Simulation summary

Experiment gives unstrained FeO2 (P1) a volume of 14.21 Å³/atom (diffraction). With MACE-MPA-0+D3(BJ) (machine-learned potential), we obtain for tetragonal FeO<sub>2</sub> (space group #102) (-0.8% uniaxial deformation along [100]) an average volume per atom of 10.4 Å^3/atom. Calculations on trigonal CdHg<sub>5</sub>Te<sub>6</sub> (space group #156) (+1.6% uniaxial deformation along [0001]) with hybrid DFT (HSE06) yield an average volume per atom of 35.6 Å^3/atom. Calculations on Pb2Sn2Te2SSe (space group Cm) with PET-OMAD-S (machine-learned potential) yield an average volume per atom of 29.0 Å^3/atom. When AgZnF3 (Pm-3m) is measured, the volume is 11.77 Å³/atom (diffraction). With DFT (LDA), we obtain for cubic AgZnF<sub>3</sub> (space group #221) an average volume per atom of 12.0 Å^3/atom. With SevenNet-l3i5 (machine-learned potential), we obtain for YScAgIn (space group F-43m) an average volume per atom of 23.9 Å^3/atom. Calculations on hexagonal LaRu<sub>2</sub>Zn<sub>3</sub> (space group #191) with SOGGA yield an average volume per atom of 16.5 Å^3/atom. With DFT (r2SCAN), we obtain for tetragonal MoPd<sub>4</sub> (space group #87) ((001) in-plane biaxial strain of +1%) an average volume per atom of 14.9 Å^3/atom. Calculations on monoclinic In<sub>3</sub>AlNSb<sub>3</sub> (space group #8) with DFT (r2SCAN) yield an average volume per atom of 25.3 Å^3/atom. Calculations on Pb2SSe (space group I41/amd) (at 2 GPa) with DFT (LDA) yield an average volume per atom of 25.4 Å^3/atom. Calculations on MgTi2Zr (space group P4mm) with DFT (LDA) yield an average volume per atom of 18.8 Å^3/atom. Calculations on RbKPdBr4 (space group Pmmm) with DFT (PBEsol) yield an average volume per atom of 34.7 Å^3/atom. With DFT (PBEsol), we obtain for orthorhombic In<sub>4</sub>SOTe<sub>4</sub> (space group #44) an average volume per atom of 39.4 Å^3/atom.